Calculated properties

Q: What does PBE give for Er4Ni13C4 (Cmmm, orthorhombic)?
A: The cell length a is 11.68 angstrom, the cell length b is 11.94 angstrom and the c-axis lattice parameter is 3.834 angstrom.
In the lab, it shows a = 11.694, b = 11.975, c = 3.856 Å (diffraction, on the paper's own axes).

Q: What does SevenNet-l3i5 (machine-learned potential) give for ThCN (C2/m, monoclinic) ((100)-plane biaxial strain: -2%)?
A: The average volume per atom is 16.6 Å³/atom.

Q: What does r2SCAN give for PbGe4Se3Te2 (R3m, rhombohedral) ((0001)-plane biaxial strain: -1.2%)?
A: The electron band mass is 0.23 m₀.

Task: estimate the PBE result for BiSbSe3 (Cc) (-1% biaxial strain in the (100) plane).
Answer: first-shell Sb bond distance (max.) 2.746 angstrom and ε⊥ (normal to the (100) plane) 0.940 %

Task: estimate the rVV10 result for VCoP2S6 (C2, monoclinic).
Answer: maximum site-projected spin moment 1.952 Bohr magnetons

Task: estimate the PBE+rVV10L result for LiPd2As (Fm-3m, cubic).
Answer: DOS near EF (about ±0.2 eV) 0.523 states/eV per atom and mean Fermi velocity ⟨vF⟩ 5.266 10⁵ m/s

Task: estimate the r2SCAN result for MoPAs (Cmc21, orthorhombic) (uniaxially strained by +1.2% along [100]).
Answer: computed electronic band gap 0.00 eV

Q: What does PBEsol give for Al8C3Sn3 (C2/m, monoclinic)?
A: The DOS near EF (about ±0.4 eV) is 0.256 states/eV per atom.

Q: What does HSE06@PBE give for W2TeO9 (Cmmm, orthorhombic) (uniaxially strained by -1.2% along [001])?
A: The computed lowest direct bandgap is 3.110 eV.

Q: What does PBEsol give for BaPbTi2O6 (Amm2, orthorhombic) ((001)-plane biaxial strain: -0.75%) (remark: doubtful)?
A: The directionally averaged hole effective mass (harmonic mean) is 1.195 m₀.

Q: What does PBE+D3(BJ) give for Ti2N2ClBr (Pmm2) (+1.5% biaxial strain in the (001) plane)?
A: The cell length a is 3.347 angstrom, the cell length b is 3.988 angstrom, the c-axis lattice parameter is 7.908 angstrom, the theoretical density is 3.761 g/cc, the average nearest-neighbor distance is 2.182 angstrom and the min. N–1NN distance is 2.005 angstrom.

Q: What does LDA give for alpha-Sr3P2O8 (R-3m, rhombohedral) ((0001)-plane biaxial strain: +1.6%)?
A: The directionally averaged hole effective mass (harmonic mean) is 1.897 m₀, the E_strain is 3.410 meV atom⁻¹ and the ⟨σ∥⟩ (tension positive) is 3.044 GPa.

Q: What does r2SCAN+rVV10 give for CdAl2O4 (Pnma) (remark: doubtful: it includes the strain energy of another functional's geometry)?
A: The E_f is -2.69 eV per atom.
As measured, CdAl2O4 (phase not stated) has a formation enthalpy of -458.8 kcal/mol (298 K).

Q: What does PBE give for Ca3Mn4Ge4 (I-43m)?
A: The maximum site-projected spin moment is 1.580 Bohr magnetons.

Q: What does HSE06@PBE give for LaLi2InO4 (C2/m, monoclinic) (under 10 GPa)?
A: The computed electronic band gap is 4.02 eV.

Q: What does PET-OMat-S (machine-learned potential) give for CoNiCu (I4mm, tetragonal) (remark: without LO-TO splitting)?
A: The maximum zone-center phonon frequency (no LO-TO splitting) is 263 1/cm.

Task: estimate the HSE06 result for K2OsCl5Br (I4mm).
Answer: maximum site-projected spin moment 1.577 Bohr magnetons

Q: What does PET-OMat-S+D3(BJ) (machine-learned potential) give for ordered GaTe0.5Se0.5 (R3m, rhombohedral)?
A: The G_Hill is 18.34 GPa, the Hill-averaged Young's modulus is 45.37 GPa, the c11 is 78.42 GPa, the c12 is 21.12 GPa, the c13 is 11.23 GPa and the c33 is 36.32 GPa.

Task: estimate the PBE result for Sc2InGaN4 (P3m1) (P3m1 order with 40% unlike pairs).
Answer: average volume per atom 14.3 Å³/atom

Task: estimate the PBE result for Cu2ZrN2 (P-3m1, trigonal) (remark: doubtful).
Answer: DOS near EF (about ±0.2 eV) 0.025 states/eV per atom

Q: What does PBE give for Cu3NbSe3S (R3m, rhombohedral) ((11-20)-plane biaxial strain: -1%)?
A: The computed lowest direct bandgap is 1.790 eV.

Task: estimate the HSEsol result for cubic RbMgF3.
Answer: computed electronic band gap 9.42 eV

Q: What does r2SCAN give for hcp Tc (P63/mmc)?
A: The DOS near EF (about ±0.2 eV) is 1.065 states/eV per atom and the mean Fermi velocity ⟨vF⟩ is 5.080 10⁵ m/s.

Task: estimate the PBE result for BiInGa2O6 (R3, rhombohedral).
Answer: computed electronic band gap 1.88 eV

Q: What does PBE give for Ni3SO6 (R3, rhombohedral) (remark: not the ground state)?
A: The maximum site-projected spin moment is 1.580 Bohr magnetons.

Task: estimate the PBE result for TaZr2CN2 (P3m1, trigonal) (under 6 GPa).
Answer: D(EF) 0.283 states/eV per atom

Task: estimate the PBE result for HfSnTe2Se2 (C2, monoclinic) (uniaxially strained by -1.5% along [100]).
Answer: computed electronic band gap 0.41 eV

Q: What does r2SCAN give for CuBS2 (R3m, rhombohedral) (remark: doubtful: it includes the strain energy of another functional's geometry)?
A: The E_f is -0.22 eV per atom.

Q: What does MACE-MPA-0 (machine-learned potential) give for HfZrGe2O8 (I-4, tetragonal)?
A: The lowest zone-center optical phonon frequency (negative if imaginary) is 144.6 1/cm.

Task: estimate the RPBE result for LaMnFeGe2 (I-4m2) (remark: doubtful).
Answer: net magnetic moment μ 0.49 μB/atom

Task: estimate the SCAN result for ZrNiSi2 (Pmn21, orthorhombic) ((010) biaxial strain, ε∥ = -1.5%, ε⊥ = 0).
Answer: DOS near EF (about ±0.2 eV) 0.263 states/eV per atom

Q: What does LDA give for InAl2Sb3 (I-4m2)?
A: The computed lowest direct bandgap is 0.532 eV.